{"compound": "MgAgAs", "space_group": "F-43m", "method": "DFT (LDA)", "density of electronic states g(E) within roughly 0.4 eV on either side of the Fermi level [states/eV per atom]": 0.114}
{"compound": "γ-CuI", "space_group": "F-43m", "method": "HSE03", "calculated smallest direct gap [eV]": 2.426, "expt.": "band gap = 3.1 eV (approximate value)"}
{"compound": "scheelite-type WSrO4", "method": "DFT-PBEsol", "remark": "doubtful", "unit cell dimension c [angstrom]": 11.85, "expt.": "a = 5.4, c = 11.9 Å (tetragonal)"}
{"compound": "NbTiN2", "space_group": "P-6m2, #187", "system": "on the lattice of TiMoN2", "method": "rSCAN", "calculated VBM–CBM gap [eV]": 0.0}
{"compound": "half-Heusler NiZrGe", "space_group": "F-43m, #216", "method": "DFT-PBEsol", "second-order elastic constant C44 [GPa]": 85.53, "polycrystalline Poisson's ratio ν (Hill average)": 0.261, "longitudinal acoustic velocity (polycrystalline average) [km s⁻¹]": 5.972, "polycrystalline transverse sound velocity [km s⁻¹]": 3.394, "Debye temperature derived from elastic moduli [K]": 441.8}
{"compound": "alpha-Ti", "space_group": "P63/mmc", "system": "-1.2% biaxial strain in the (0001) plane", "method": "GFN1-xTB (tight binding)", "mean atomic volume [Å3/atom]": 18, "expt.": "unstrained Ti (P63/mmc): volume = 17.66 Å³/atom (diffraction)"}
{"compound": "BPS4", "space_group": "I-4, #82", "method": "DFT-PBEsol", "D_calc [g/cm³]": 2.538, "average distance from each atom to its closest neighbor [angstrom]": 1.947, "lattice parameter a [angstrom]": 5.289, "unit cell dimension c [angstrom]": 7.953, "average nearest-neighbor distance at the 2-coordinate S site [angstrom]": 1.997, "expt.": "BPS4 (α, orthorhombic, I222): density = 2.12 g/cm³ (calculated from measured lattice parameters, X-ray)"}
{"compound": "half-Heusler CoZrAs", "method": "AM05", "effective mass of electrons [m_e]": 2.34}
{"compound": "WC-type MoP", "system": "at 2 GPa", "method": "vdW-DF-C09", "density of electronic states g(E) within roughly 0.2 eV on either side of the Fermi level [states/eV per atom]": 0.379, "avg. Fermi velocity vF [10⁵ m/s]": 6.355}
{"compound": "rock salt HfN", "space_group": "Fm-3m, #225", "system": "+0.8% uniaxial strain along [110]", "method": "DFT-PBEsol", "density of electronic states g(E) within roughly 0.2 eV on either side of the Fermi level [states/eV per atom]": 0.301, "avg. Fermi velocity vF [10⁵ m/s]": 10.96, "isotropically averaged Drude plasma energy [eV]": 9.289, "ρ × λ (directional average) [10⁻¹⁶ Ω m²]": 6.466, "strain energy [meV per atom]": 0.822, "applied uniaxial stress (σ > 0 for tension) [GPa]": 2.943, "expt.": "HfN (Fm-3m): plasma energy = 7.3 eV (film, 295 K, Drude-Lorentz fit to published optical spectra)"}
{"compound": "L12 Al3Sc", "system": "-1.5% biaxial strain in the (110) plane", "method": "DFT-PBEsol", "density of electronic states g(E) within roughly 0.2 eV on either side of the Fermi level [states/eV per atom]": 0.320, "avg. Fermi velocity vF [10⁵ m/s]": 7.234, "isotropically averaged Drude plasma energy [eV]": 5.801, "ρ × λ (directional average) [10⁻¹⁶ Ω m²]": 12.88, "strain energy [meV per atom]": 4.878, "average in-plane normal stress (+ tensile, − compressive) [GPa]": -3.322}
{"compound": "HfAlC2", "space_group": "P-6m2, #187", "method": "DFT-r2SCAN", "phonon-induced electrical resistivity parallel to the basal plane at room temperature [micro-ohm cm]": 68.61, "ρph(300 K) along c [micro-ohm cm]": 15.55, "electronic mean free path at room temperature [nm]": 3.055}
{"compound": "TiSiC2", "space_group": "P3m1, #156", "method": "PET-OMAD-S (machine-learned potential)", "formation enthalpy [eV/atom]": -0.1}
{"compound": "zinc blende GaP", "space_group": "F-43m, #216", "system": "-1% biaxial strain in the (111) plane", "method": "MACE-MPA-0 (machine-learned potential)", "mean atomic volume [Å3/atom]": 21, "expt.": "unstrained GaP (F-43m): volume = 20.24 Å³/atom (diffraction)"}
{"compound": "CuRuMo2", "space_group": "P4mm, #99", "method": "r2SCAN+D3(BJ)", "mean atomic volume [Å3/atom]": 14}
{"compound": "ThCr2Si2-type Co2ScSi2", "method": "PET-OMAD-S (machine-learned potential)", "second-order elastic constant C44 [GPa]": 98.54, "polycrystalline Poisson's ratio ν (Hill average)": 0.256, "longitudinal acoustic velocity (polycrystalline average) [km s⁻¹]": 7.242, "polycrystalline transverse sound velocity [km s⁻¹]": 4.147, "Debye temperature derived from elastic moduli [K]": 579.9}
{"compound": "hcp Ag", "space_group": "P63/mmc", "method": "DFT-PBEsol", "remark": "without LO-TO splitting", "maximum zone-center phonon frequency (no LO-TO splitting) [cm⁻¹]": 174}
{"compound": "Ag2Sc", "space_group": "I4/mmm, #139", "method": "DFT-r2SCAN", "phonon-induced electrical resistivity parallel to the basal plane at room temperature [micro-ohm cm]": 8.846, "ρph(300 K) along c [micro-ohm cm]": 9.621, "electron-phonon coupling parameter": 0.142, "electronic mean free path at room temperature [nm]": 19.32}
{"compound": "B2 MoW", "method": "AM05", "density of electronic states g(E) within roughly 0.2 eV on either side of the Fermi level [states/eV per atom]": 0.519, "avg. Fermi velocity vF [10⁵ m/s]": 6.407}
{"compound": "TaZrC2", "space_group": "P4/nmm, #129", "method": "DFT-PBEsol", "formation enthalpy [eV/atom]": -0.8}
{"compound": "SrMoS4", "space_group": "I41/a", "method": "DFT-PBEsol", "bulk modulus B0 [GPa]": 38}
{"compound": "TiAg3", "space_group": "P4/mmm", "method": "EAM (force field)", "lowest zone-center optical phonon frequency (negative if imaginary) [cm⁻¹]": 76.92}
{"compound": "AlInP2", "space_group": "P3m1, #156", "system": "-4.5% biaxial strain in the (0001) plane, other dimensions held", "method": "SCAN", "effective mass of electrons [m_e]": 0.35}
{"compound": "SnSiO4", "space_group": "I-4, #82", "system": "-3.6% uniaxial strain along [001]", "method": "DFT-r2SCAN", "effective mass of electrons [m_e]": 0.59}
{"compound": "WV2CN2", "space_group": "P3m1, #156", "method": "PET-MAD-S 1.6 (machine-learned potential)", "mean atomic volume [Å3/atom]": 9}
{"compound": "layered RhLiO2", "method": "DFT-PBE", "remark": "without LO-TO splitting", "maximum zone-center phonon frequency (no LO-TO splitting) [cm⁻¹]": 492}
{"compound": "KCsH2", "space_group": "P4/mmm, #123", "method": "DFT (LDA)", "hole eff. mass (directional harmonic avg.) [m_e]": 0.557}
{"compound": "PdTiGe", "space_group": "F-43m, #216", "method": "optB88-vdW", "formation enthalpy [eV/atom]": -0.6}
{"compound": "B19 IrW", "method": "DFT-PBEsol", "bulk resistivity at room temperature [micro-ohm cm]": 10}
{"compound": "KI", "space_group": "Fm-3m, #225", "method": "r2SCAN+rVV10", "mean atomic volume [Å3/atom]": 43, "expt.": "volume = 43.78 Å³/atom (diffraction)"}
{"compound": "fluorite-type LuH2", "space_group": "Fm-3m, #225", "system": "at 8 GPa", "method": "DFT-PBEsol", "lattice parameter a [angstrom]": 4.842, "D_calc [g/cm³]": 10.36, "average distance from each atom to its closest neighbor [angstrom]": 2.097, "minimum first-shell distance around Lu [angstrom]": 2.097, "maximum distance from Lu to its first-shell neighbors [angstrom]": 2.097, "(V − V0)/V0 [%]": -6.859, "expt.": "LuH2 (cubic fluorite-type, Fm-3m) at ambient pressure: a = 5.033 Å (powder); LuH2 (fluorite, Fm-3m) at ambient pressure: density = 9.22 g/cm³"}
{"compound": "ZnLiN", "space_group": "F-43m, #216", "system": "-1.5% biaxial strain in the (111) plane", "method": "DFT-PBEsol", "remark": "without LO-TO splitting", "maximum zone-center phonon frequency (no LO-TO splitting) [cm⁻¹]": 507}